formula, space group, case, functional, remark, result, expt.
Ga3NPSb, No. 156, under an applied pressure of 8 GPa, GGA-PBEsol, -, lowest optical phonon at the zone centre (negative if imaginary) 28.80 cm⁻¹, -
CdPb2Zn2Se5, No. 160, keeping the CdHg2Zn2Se5 lattice, r²SCAN, -, lowest optical phonon at the zone centre (negative if imaginary) -39.95 cm⁻¹, -
InGaSbN, No. 129, -, PET-MAD-S 1.6 (machine-learned potential), doubtful: it relaxed to a cell whose proportions differ from the given one's by over 8%, lowest optical phonon at the zone centre (negative if imaginary) -114.7 cm⁻¹, -
ScN, No. 187, -, PET-OMAD-S (machine-learned potential), -, lowest optical phonon at the zone centre (negative if imaginary) 108.0 cm⁻¹, -
Ag2Au2SnSb, No. 99, -, GGA-PBEsol, -, lowest optical phonon at the zone centre (negative if imaginary) 38.55 cm⁻¹, -
2H-MoTe2, -, uniaxial strain ε = -1% along [11-20], rev-vdW-DF2, -, lowest optical phonon at the zone centre (negative if imaginary) 24.53 cm⁻¹; mean lattice thermal conductivity at 300 K 15.98 W/(m K); lattice thermal conductivity across the c axis at 300 K 22.80 W/(m K); mean lattice thermal conductivity at 300 K with a single isotope of each element 16.97 W/(m K), "unstrained MoTe2 (P63/mmc): thermal conductivity 19 W/(m K) (single crystal, in the basal plane, 300 K, beam-offset TDTR)"
AuPt2Zn, No. 119, (001) in-plane biaxial strain of -3%, MACE-MPA-0 (machine-learned potential), -, lowest optical phonon at the zone centre (negative if imaginary) 63.99 cm⁻¹, -
W6SiAs, Pm-3, -, HSE, -, lowest optical phonon at the zone centre (negative if imaginary) 92.04 cm⁻¹, -
MgHg3SeTe3, R3m, on the lattice of MgCd3SeTe3, GGA-PBEsol, -, lowest optical phonon at the zone centre (negative if imaginary) 17.62 cm⁻¹, -
TiSTe, No. 164, (0001) in-plane biaxial strain of -3%, rVV10, -, lowest optical phonon at the zone centre (negative if imaginary) 31.99 cm⁻¹, -
Mg6SSe2Te3, No. 6, (100) in-plane biaxial strain of +1.2%, GGA-PBEsol, -, lowest optical phonon at the zone centre (negative if imaginary) 36.81 cm⁻¹; mean electronic relative permittivity 5.239; long-wavelength refractive index (mean over directions) 2.289, -
SrSnS2, No. 123, -, PET-OMAD-S (machine-learned potential), -, lowest optical phonon at the zone centre (negative if imaginary) -104.7 cm⁻¹, -